First-principles data

| Compound | Space group | System | Method | V/N [Å3/atom] | lab value |
|---|---|---|---|---|---|
| RbYS2 | R-3m | -3% biaxial strain in the (0001) plane | PBEsol | 25.3 | unstrained RbYS2 (R-3m): volume 26.95 Å³/atom (302 K, diffraction) |